Benchmark for NiCd (Fd-3m)

Volume: calculated: DFT (r2SCAN) 15.23 Å³/atom | experiment: 15.39 Å³/atom (diffraction); 15.41 Å³/atom (293 K, diffraction)